First-principles data

When Mo6S8Sn (R-3) is measured, a = 9.206, c = 11.364 Å (diffraction). With GGA-PBEsol, we obtain for Mo6S8Sn Chevrel phase a lattice parameter a of 9.059 Å, a cell parameter along the c axis of 11.33 Å, a density ρ of 5.882 g/cm³, a nearest-neighbor distance averaged over all atoms of 2.416 Å, a shortest bond length from Mo to its first coordination sphere of 2.377 Å and a distance from molybdenum to the furthest atom in its first coordination sphere of 2.751 Å.

With PET-MAD-S 1.6 (machine-learned potential), we obtain for zinc germanium nitride [R3m] an elastic stiffness constant C44 of 78.61 GPa.

Calculations on CNTa2 [P-6m2] with optB88-vdW yield a near-Fermi-level density of states (DOS, window half-width ≈ 0.4 eV) of 0.489 states/eV per atom.

With r²SCAN, we obtain for GeMg2O6Sn [R3] a CBM effective mass of 0.32 m_e.

In experiments on TiO (cubic, Fm-3m), the formation enthalpy is -518.6 kJ/mol (298 K). With GGA-PBEsol, we obtain for titanium monoxide [Pm-3m] an E_f of -2.57 eV/atom.

With GGA-PBE, we obtain for Al2As2GaP [P3m1] (under biaxial strain of +2.25% in the (0001) plane, other dimensions fixed) a nearest-neighbor distance averaged over all atoms of 2.461 Å, a shortest bond length from As to its first coordination sphere of 2.498 Å and a distance from arsenic to the furthest atom in its first coordination sphere of 2.508 Å.

With r2SCAN+rVV10, we obtain for CdMgO6Sn2 [R3] (+1.5% [0001] uniaxial strain) a calculated Eg^dir of 2.471 eV.

Calculations on CoNiSi4 [R-3m] with GGA-PBEsol yield a cell volume per atom of 12.6 Å3/atom.

With PET-MAD-S 1.6 (machine-learned potential), we obtain for AlN2Y [P4/mmm] (keeping the YScN2 lattice) (remark: without LO-TO splitting) a highest optical phonon frequency at Γ of 534 cm^-1.

When MnSe2 (P-3m1) is measured, the saturation moment per atom is 1.3 μB (monolayer, film, approximate, MBE-grown on GaSe-seeded GaAs). Calculations on manganese diselenide [Pa-3] with HSE yield a net magnetic moment μ of 0.34 μ_B/atom.

With GFN1-xTB (tight binding), we obtain for silicon carbide [P-6m2] a lowest optical-branch frequency at the BZ center (negative for an imaginary mode) of 13.39 cm^-1.

With RPBE, we obtain for BaSiO3 [Amm2] a directional harmonic mean hole mass ⟨1/mh*⟩⁻¹ of 1.931 m_e.

With LDA, we obtain for CuInO [P4322] (remark: doubtful: it includes the strain energy of another functional's geometry) an E_f of -0.54 eV/atom.

With PBE+U, we obtain for Cr2O8P2Sr [P1] a cell volume per atom of 13.6 Å3/atom.

As measured, unstrained Ni (Fm-3m) has a band gap of 0 eV (a metal, no gap). With GGA-PBEsol, we obtain for fcc nickel (-1.5% biaxial strain parallel to (111)) a calculated energy gap of 0.00 eV.

Calculations on CoLi2MnP2 [P-4m2] with r2SCAN+rVV10 yield a near-Fermi-level density of states (DOS, window half-width ≈ 0.2 eV) of 0.484 states/eV per atom, a G_VRH of 54.20 GPa, a Young's modulus (Voigt–Reuss–Hill average) of 134.3 GPa, an elastic stiffness constant C11 of 191.1 GPa, an elastic stiffness constant C12 of 52.38 GPa and an elastic stiffness constant C13 of 45.02 GPa.

Calculations on AgCo2Ni [R3m] with r²SCAN yield a net magnetic moment μ of 1.06 μ_B/atom.

Calculations on Cd2HgSeTe2 [I-4m2] with GGA-PBE (remark: without LO-TO splitting) yield a highest optical phonon frequency at Γ of 153 cm^-1.

With GFN1-xTB (tight binding), we obtain for Al2Ga2P2AsSb [Cm] (-1.5% biaxial strain in the (100) plane) a cell volume per atom of 22.7 Å3/atom.

Calculations on S2SeTeZn4 [P3m1] (P3m1 ordering, 10% unlike pairs) with PET-OMat-S (machine-learned potential) yield a total energy minus that of the P3m1 configuration in which 20% of pairs are unlike of -1.639 meV atom⁻¹.

With GGA-PBEsol, we obtain for Y2GaAlO6 [R3] a CBM effective mass of 0.58 m_e.

With GGA-PBE, we obtain for FeMn3Si4 [R3] (-1% [0001] uniaxial strain) a lattice parameter a of 6.385 Å, a cell parameter along the c axis of 7.689 Å, a density ρ of 6.112 g/cm³, a nearest-neighbor distance averaged over all atoms of 2.273 Å, a shortest bond length from Fe to its first coordination sphere of 2.246 Å and a distance from iron to the furthest atom in its first coordination sphere of 2.765 Å.

With GGA-PBE, we obtain for Fe6Pr2Sn3 [Amm2] a lattice parameter a of 4.261 Å, a unit cell dimension b of 11.66 Å and a cell parameter along the c axis of 8.679 Å.

With SevenNet-0 (machine-learned potential), we obtain for Li2NbO6V [R-3] an incompressibility of 126 GPa.